First-principles data

GGA-PBEsol gives Fe2PtNi5 [#25] (uniaxial strain ε = +3% along [001]) a first-shell Ni bond distance (max.) of 2.603 Å and a mean ε_trans of -1.022 %. GGA-PBE gives ordered PtGe0.25Si0.75 [#6] (uniaxial strain ε = -1.2% along [100]) a mean atomic volume of 15.7 Å³/atom. r2SCAN+rVV10 gives Al2Ge4O11 [#2] a directionally averaged hole effective mass (harmonic mean) of 3.215 mₑ. GGA-PBEsol predicts that VTiSi2 [#47] has a mean atomic volume of 13.4 Å³/atom. GGA-PBE gives GeSi4C5 [R3m] (-1.5% biaxial strain in the (0001) plane) a directionally averaged hole effective mass (harmonic mean) of 0.573 mₑ, an E(ε) − E(0) of 8.831 meV/atom and a ⟨σ_∥⟩ (tension positive) of -8.873 GPa. MACE-MPA-0 (machine-learned potential) gives Si5CGe4 [#44] (under biaxial strain of +0.5% in the (001) plane) a mean atomic volume of 19.3 Å³/atom. PET-OMAD-S (machine-learned potential) predicts that ordered Cd0.5Hg0.5S [#160] (under biaxial strain of +1.2% in the (0001) plane) has a mean atomic volume of 25.3 Å³/atom. GGA-PBEsol gives Na2MgSn [#194] (uniaxial strain ε = +2% along [0001]) a lowest optical-branch frequency at the BZ center (negative for an imaginary mode) of 47.51 cm^-1. MACE-MPA-0 (machine-learned potential) gives PdCo3 [#166] a c44 of 85.01 GPa, a Poisson's ratio (Hill) of 0.283, a speed of sound (longitudinal, polycrystalline) of 5.727 km s⁻¹, a transverse wave speed c_T in a polycrystalline solid of 3.148 km s⁻¹ and a Debye temperature from elastic constants of 453.6 K. PET-OMat-S (machine-learned potential) predicts that TiNbS4 [#166] has a mean atomic volume of 17.0 Å³/atom. r2SCAN+D3(BJ) predicts that Pt2SnTe6 [P-3m1] (-1% uniaxial strain along [1-100]) has a density of states within about 0.2 eV of the Fermi energy of 0.440 states/eV per atom. PET-OMat-S (machine-learned potential) predicts that AlZrN2 [P-3m1] has a formation enthalpy of -1.19 eV atom⁻¹. r²SCAN gives LiAg3Pd2H4 [#38] (uniaxial strain ε = +1% along [100]) a mean atomic volume of 11.3 Å³/atom. r²SCAN gives CaPb2 [#194] (under biaxial strain of -1% in the (0001) plane) an out-of-plane strain ε_⊥ for the (0001) orientation of 0.646 %. GGA-PBE predicts that In3P2As [C222] has a first-shell In bond distance (max.) of 2.657 Å. PET-OMat-S (machine-learned potential) gives V5B2Si [I4/mcm] (-0.8% biaxial strain in the (100) plane) a mean atomic volume of 11.1 Å³/atom. Measurements on unstrained V5B2Si (I4/mcm) find a volume of 11.38 Å³/atom (diffraction). GGA-PBE predicts that TaPtAl2 [#139] has a density of states within about 0.2 eV of the Fermi energy of 0.588 states/eV per atom and a mean Fermi velocity ⟨v_F⟩ of 3.534 10⁵ m/s. GFN1-xTB (tight binding) predicts that ordered In0.5Ga0.5N [#166] (P = 8 GPa) has a lowest optical-branch frequency at the BZ center (negative for an imaginary mode) of 116.3 cm^-1. SevenNet-0 (machine-learned potential) gives Li8VO6 [#148] (under biaxial strain of +2% in the (0001) plane) an E(ε) − E(0) of 3.715 meV/atom and a ⟨σ_∥⟩ (tension positive) of 3.412 GPa. PBE+D3(BJ) predicts that TiTaSnSe6 [#156] (P = 4 GPa) has a mean atomic volume of 20.8 Å³/atom. r²SCAN predicts that L10 CuNi (uniaxial strain ε = +3% along [100]) has an E(ε) − E(0) of 4.989 meV/atom and a σ_uniaxial (tensile > 0) of 4.377 GPa. GGA-PBEsol predicts that lithiophilite (LiMnPO4) (under uniaxial strain of +3% in the [001] direction, other dimensions fixed) (remark: not the ground state) has an electron band mass of 4.03 mₑ. GGA-PBEsol predicts that Mg4CePtAg2 [R-3m] (-0.5% uniaxial strain along [11-20]) (remark: doubtful) has a density of states within about 0.2 eV of the Fermi energy of 1.568 states/eV per atom. LDA predicts that GaSbO4 [#152] has an electron band mass of 0.39 mₑ. LAK predicts that Ba2HfNbO6 [#123] (P = 8 GPa) has a density of states within about 0.2 eV of the Fermi energy of 0.223 states/eV per atom. GGA-PBEsol gives ordered Sn0.5Si0.5O2 [#5] a mean atomic volume of 18.1 Å³/atom. GGA-PBE gives NbReB [#69] (uniaxial strain ε = +1.5% along [001]) a mean atomic volume of 12.6 Å³/atom. PET-OMat-S (machine-learned potential) gives Fe3Co2Ni [P4/mmm] (+3% biaxial strain in the (001) plane) a mean atomic volume of 11.7 Å³/atom. WC predicts that Nb8C3N5 [#47] has a density of states within about 0.4 eV of the Fermi energy of 0.421 states/eV per atom. GGA-PBE predicts that PbHgSSe [#187] (remark: doubtful: it includes the strain energy of another functional's geometry) has a formation enthalpy of -0.25 eV atom⁻¹. GGA-PBEsol gives CeLiBi [#216] a formation enthalpy of -0.36 eV atom⁻¹. PET-OMat-S (machine-learned potential) gives hcp Sc (P = 1.5 GPa) a mean atomic volume of 24.0 Å³/atom. Experiment gives Sc (P63/mmc) at ambient pressure a volume of 24.81 Å³/atom (diffraction).